Calculated properties

Formula  Symmetry  Method  Enthalpy of formation [eV atom⁻¹]  experiment
Mg-Pt compound MgPt3  R-3m  r2SCAN  -0.4  MgPt3 (Pm-3m): formation enthalpy = -178 kJ/mol, or -0.4612 eV/atom (powder, 298 K, solution calorimetry in tin)
zinc rhenium nitride (ZnRe3N6)  P63/mcm  r2SCAN  0.0  -
tetraarsenic triselenide  Pnma  r2SCAN+rVV10  -0.1  -
Hf-Ti-Ta-Au compound Hf2TiTa5Au2  Pmma  PBEsol  -0.2  -
Na2TiAs2  Ibam  PBEsol  -0.5  -
strontium hafnium nitride (Sr2Hf3N5)  P21/m  r2SCAN  -1.6  -
Rb2SiSb2  Ibam  r2SCAN+rVV10  -0.4  -
indium aluminum nitride (InAl4N5)  I-4  HSE06  -1.2  -